Computed values

CdHg3Te4 (P-4m2) by r²SCAN+D3(BJ)-ATM -> volume 35.0 Å³/atom
hexagonal Be (P6₃/mmc) by PBE -> volume 8.0 Å³/atom; vs experiment: volume = 8.11 Å³/atom (diffraction)
SrAg2Zn2 (I4/mmm) by PBEsol -> volume 21.0 Å³/atom
La₂Ti₂O₇ pyrochlore by r2SCAN -> volume 12.9 Å³/atom; vs experiment: La2Ti2O7 (P21): volume = 12.65 Å³/atom (diffraction)
orthorhombic Pb₂ZrTiO₆ (Amm2) by SevenNet-l3i5 (machine-learned potential) -> volume 14.5 Å³/atom
hexagonal ordered TaAs₀.₅P₀.₅ (P6̄m2), +3% uniaxial strain along [11-20] by PBEsol -> volume 16.4 Å³/atom
wurtzite CdTe (P63mc) by r2SCAN -> volume 35.3 Å³/atom; vs experiment: CdTe (F-43m): volume = 34.01 Å³/atom (diffraction)
NaCl-type InSe by r2SCAN -> volume 25.2 Å³/atom
tetragonal IrCo₂Ga₃ (P4/mmm), at 9 GPa by r2SCAN -> volume 11.9 Å³/atom
monoclinic Pb₆SSe₅ (C2/m), at 2 GPa by PBE -> volume 28.5 Å³/atom
monoclinic PtNi₇Ge₇Si (Cm), -1.6% biaxial strain in the (001) plane by SevenNet-0 (machine-learned potential) -> volume 13.7 Å³/atom
rhombohedral In₃ScO₆ (R3) by PBEsol -> volume 12.5 Å³/atom
monoclinic Sc₂TiSiO₇ (Cm), +1% uniaxial strain along [100] by MACE-MPA-0 (machine-learned potential) -> volume 12.7 Å³/atom
cubic Cs₂TaBiS₆ (Fm3̄m) by PET-OMAD-S (machine-learned potential) -> volume 27.1 Å³/atom
monoclinic MgZn₃SSe₃ (Pm), +1% biaxial strain in the (001) plane by MACE-MPA-0 (machine-learned potential) -> volume 23.8 Å³/atom
rhombohedral PbBi₂TiO₆ (R32), at 6 GPa by PBE -> volume 15.7 Å³/atom